PET-OMat-S (machine-learned potential) gives LiScSTe [Pmm2] (-1% biaxial strain in the (001) plane) an energy relative to the unstrained structure of 1.719 meV atom⁻¹ and a ⟨σ_∥⟩ (tension positive) of -1.264 GPa.

GGA-PBEsol gives Ni3Cu3Sn2 [R3m] (at 4.5 GPa) a DOS within ~0.2 eV of E_F of 0.438 states/eV per atom.

rVV10 predicts that ZnPbO2 [P4mm] has a theoretical band gap E_g of 1.5 eV.

GGA-PBEsol predicts that LaFeSi [P4/nmm] (remark: without LO-TO splitting) has a maximum zone-center phonon frequency (no LO-TO splitting) of 390 cm-1.

rev-vdW-DF2 gives ZrGeO4 [P321] (at 0.5 GPa) a theoretical band gap E_g of 3.9 eV.

LAK predicts that Pb3ZrTi2O9 [P4mm] (remark: doubtful: it includes the strain energy of another functional's geometry) has an E_f of -2.7 eV/atom.

GGA-PBEsol gives β-NaFeO2-type MgSiN2 an E_f of -1.3 eV/atom.

MACE-MPA-0 (machine-learned potential) gives SnSi5 [I-4m2] a cell volume per atom of 23 Å³ per atom.

PBEsol+SOC predicts that Sn3Ge2C [P3m1] (-1.2% biaxial strain in the (0001) plane) has a DOS within ~0.2 eV of E_F of 0.293 states/eV per atom.

GGA-PBEsol predicts that Li6MgO4 [P63mc] has a direction-averaged hole mass m_h (harmonic mean) of 1.488 m_e.

GGA-PBEsol predicts that rock-salt SnSe (remark: doubtful) has an elastic constant C11 of 148.8 GPa, an elastic constant C12 of 10.73 GPa, a Poisson's ratio (Voigt–Reuss–Hill average) of 0.256 and an aggregate compressional wave velocity V_P of 4.014 km/s. Measurements on SnSe (α, Pnma) find a Poisson's ratio of 0.22 and a longitudinal speed of sound of 2.717 km/s.

HSE06 hybrid DFT gives PbSiP2 [R3m] (+1.6% biaxial strain in the (0001) plane, other dimensions held) a theoretical direct gap E_g,dir of 1.462 eV.

PBE+D3(BJ) predicts that NbSe2Br2 [C2/m] has a lowest zone-center optical phonon frequency (negative if imaginary) of 58.42 cm-1.

GGA-PBE gives t-HfO2 (+1% uniaxial strain along [001]) (remark: without LO-TO splitting) a maximum zone-center phonon frequency (no LO-TO splitting) of 659 cm-1. As measured, unstrained HfO2 (P21/c) has a highest zone-centre phonon of 773 cm⁻¹ (Raman scattering).

GGA-PBEsol predicts that KSc2AgTe4 [P2/m] has an E_f of -0.9 eV/atom.

r2SCAN meta-GGA gives HfZr3Au6In6 [I-42m] (-0.8% biaxial strain in the (001) plane) a cell volume per atom of 20 Å³ per atom.